When monoclinic KAgO2 in #14 is calculated with PBEsol, the bulk modulus is 63 GPa.

When monoclinic Mn3NiTe4 in #10 is calculated with SevenNet-0 (machine-learned potential), the bulk modulus is 52 GPa.

We ran SevenNet-l3i5 (machine-learned potential) on orthorhombic AgCdIn in #69 and found that its bulk modulus is 45 GPa.

We ran PET-MAD-S 1.6 (machine-learned potential) on cubic CdHg3Te4 in #215 and found that its bulk modulus is 38 GPa.

We ran MACE-MPA-0 (machine-learned potential) on trigonal ScInO3 in #164 and found that its bulk modulus is 126 GPa.

When Hg4SeTeS2 in Pmm2 is calculated with PBEsol, the bulk modulus is 52 GPa.

When orthorhombic Sc3In2N5 in #71 is calculated with PBE, the bulk modulus is 183 GPa.

As measured, Au (Fm-3m) has a bulk modulus of 173.5 GPa (fcc, 298 K). When Au in Fm-3m is calculated with r²SCAN, the bulk modulus is 155 GPa.

We ran MACE-MPA-0+D3(BJ) (machine-learned potential) on orthorhombic Sn2SiGeO8 in #44 and found that its bulk modulus is 205 GPa.

Measurements on LaC2 (tetragonal CaC2-type, I4/mmm) find a bulk modulus of 76.3 GPa (300 K, synchrotron powder XRD in diamond anvil cell). When LaC2 in Fmmm is calculated with PBEsol, the bulk modulus is 102 GPa.

We ran PET-OMat-S (machine-learned potential) on BaSrZnAs2 in P3m1 and found that its bulk modulus is 35 GPa.

When W6Mo in C2/m is calculated with PET-OMat-S (machine-learned potential), the bulk modulus is 287 GPa.

When hexagonal Ni4InSb in #187 is calculated with PBE, the bulk modulus is 144 GPa.

When orthorhombic AlGaH6 in #74 is calculated with PET-OMat-S (machine-learned potential), the bulk modulus is 29 GPa.

We ran PBE on orthorhombic Al12P10SbAs in #38 and found that its bulk modulus is 78 GPa.

We ran MACE-MPA-0 (machine-learned potential) on monoclinic La2ScInO6 in #14 and found that its bulk modulus is 150 GPa.